{"formula": "Ir7Ni", "sg": "No. 225", "xc": "PBEsol", "lowest optical phonon at the zone centre (negative if imaginary) [cm⁻¹]": 93.18}
{"formula": "anatase (TiO2)", "case": "+1.5% uniaxial strain along [110]", "xc": "HSE06", "calculated smallest direct gap [eV]": 3.923, "experiment": "unstrained TiO2 (anatase, I41/amd): smallest direct gap 3.5 eV"}
{"formula": "TiHf3C4", "sg": "No. 123", "xc": "r2SCAN", "density of states within about 0.2 eV of the Fermi level [states/eV per atom]": 0.129}
{"formula": "Cs4SiGeS6", "sg": "No. 8", "case": "at 2 GPa", "xc": "HSE06", "lattice constant a [Å]": 13.44, "lattice constant b [Å]": 7.005, "lattice constant c [Å]": 9.721, "density [g/cm³]": 3.634, "mean distance to the nearest neighbour [Å]": 2.553, "shortest distance from Ge to its first shell of neighbours [Å]": 2.148}
{"formula": "4H-ZnS", "sg": "No. 186", "case": "at 5 GPa", "xc": "PBEsol", "volume [Å³ per atom]": 18.2, "experiment": "ZnS (4-layer polytype, P63mc) at ambient pressure: volume 19.81 Å³/atom (diffraction)"}
{"formula": "Hf2SnSSe5", "sg": "P3m1", "case": "+2.4% uniaxial strain along [11-20]", "xc": "HSE06+D3(BJ)", "calculated smallest direct gap [eV]": 1.686, "energy relative to the unstrained cell [meV/atom]": 4.984, "uniaxial stress, positive in tension [GPa]": 2.756}
{"formula": "HgSnS2", "sg": "No. 156", "case": "+1.5% uniaxial strain along [11-20], other dimensions held", "xc": "PBEsol", "remark": "doubtful: it relaxed to a cell whose proportions differ from the given one's by over 8%", "calculated band gap [eV]": 0.18}
{"formula": "Ba3SiS4O", "sg": "No. 160", "case": "on the lattice of Ba3GeS4O", "xc": "PBEsol", "remark": "without LO-TO splitting", "highest zone-center phonon frequency [cm⁻¹]": 850}
{"formula": "SnZr2", "sg": "No. 139", "xc": "HSE06", "elastic constant C13 [GPa]": 73.90, "elastic constant C33 [GPa]": 182.9, "elastic constant C44 [GPa]": 84.39, "Poisson's ratio (Hill average)": 0.265}
{"formula": "cubic perovskite MgCsCl3", "xc": "r2SCAN", "shear modulus (Hill average) [GPa]": 22.89, "Young's modulus (Hill average) [GPa]": 56.81, "elastic constant C11 [GPa]": 63.32, "elastic constant C12 [GPa]": 23.18, "elastic constant C44 [GPa]": 24.99}
{"formula": "CdBa2TeO6", "sg": "No. 148", "case": "+3.6% biaxial strain in the (0001) plane, other dimensions held", "xc": "r2SCAN+D3(BJ)-ATM", "remark": "without LO-TO splitting", "highest zone-center phonon frequency [cm⁻¹]": 663, "experiment": "unstrained CdBa2TeO6 (Fm-3m): highest zone-centre phonon 745 cm⁻¹ (powder, Raman)"}
{"formula": "MoNaLiSe4", "sg": "No. 82", "xc": "HSE06", "calculated smallest direct gap [eV]": 2.008}
{"formula": "AlGaB2N4", "sg": "No. 6", "case": "+1.5% biaxial strain in the (010) plane", "xc": "LDA", "energy relative to the unstrained cell [meV/atom]": 7.610, "mean in-plane stress, positive in tension [GPa]": 10.18}
{"formula": "In3P2As", "sg": "No. 164", "xc": "GFN1-xTB (tight binding)", "shear modulus (Hill average) [GPa]": 43.97, "Young's modulus (Hill average) [GPa]": 114.5, "elastic constant C11 [GPa]": 156.9, "elastic constant C12 [GPa]": 48.68, "elastic constant C13 [GPa]": 84.34, "elastic constant C33 [GPa]": 121.5}
{"formula": "AuTiZr2", "sg": "No. 123", "xc": "LDA", "formation energy [eV per atom]": -0.32}
{"formula": "GaIn2Y6P3", "sg": "No. 12", "case": "+1% biaxial strain in the (010) plane", "xc": "r2SCAN", "volume [Å³ per atom]": 26.0}